Calculated properties

Task: estimate the PBEsol result for LaSmRh4Si4 (Cmmm).
Answer: volume 16.8 Å³ per atom

Task: estimate the HSE06 result for Sc3BiN (Pm-3m).
Answer: volume 18.0 Å³ per atom

Task: estimate the r2SCAN result for CdPb4S3Se2 (I4/mmm).
Answer: volume 27.0 Å³ per atom

Q: What does r2SCAN give for Hf3Co2Ni2Si5 (Pmm2) (at 4 GPa)?
A: The volume is 14.8 Å³ per atom.

Task: estimate the HSE06 result for BaCa3Se4 (P4/mmm).
Answer: volume 29.2 Å³ per atom

Q: What does PBEsol give for ZnTiGa2 (P4/mmm)?
A: The volume is 14.6 Å³ per atom.

Q: What does r2SCAN give for Sc2Al3SiGe (P-1) (P-1 order with 100% unlike pairs)?
A: The volume is 17.3 Å³ per atom.

Task: estimate the PET-OMat-S (machine-learned potential) result for K4Cd4As2BiSb (I4mm) (-3.6% biaxial strain in the (110) plane).
Answer: volume 29.9 Å³ per atom

Task: estimate the r²SCAN+rVV10 result for C2ZnN2Te2 (C2/m) (at 0.5 GPa).
Answer: volume 21.8 Å³ per atom

Task: estimate the PBEsol result for Y2NiZn3 (Pmm2).
Answer: volume 18.7 Å³ per atom

Task: estimate the HSE12+SOC result for pyrite-type iridium diselenide.
Answer: volume 18.0 Å³ per atom
Measurements on IrSe2 (Pnma) find a volume of 19.35 Å³/atom (diffraction).

Q: What does PBEsol give for TiPdNiAl (P-6m2) (+2% biaxial strain in the (10-10) plane)?
A: The volume is 14.6 Å³ per atom.